Compound & Symmetry & System & measured & Theory & Result \\
\hline
hexagonal TiB2 & - & - & formation enthalpy = -323.8 kJ/mol, or -1.119 eV/atom (298 K) & RPA@r2SCAN & ΔH_f -1.05 eV atom⁻¹ \\
rhombohedral YSc2AlN4 & R-3m, rhombohedral & +0.8% biaxial strain in the (10-10) plane & - & DFT-r2SCAN & minimum optical phonon frequency ω_min at the Γ point (imaginary modes negative) 128.7 1/cm \\
tetragonal CaZnAsN & P4/nmm, tetragonal & on the lattice of CaNiAsN & - & HSE03 & calculated bandgap energy 0.00 eV \\
cubic BaAg5 & F-43m, cubic & - & BaAg5 (P6/mmm): volume = 22.42 Å³/atom (diffraction) & PBEsol+U & V/N 20.9 A^3/atom \\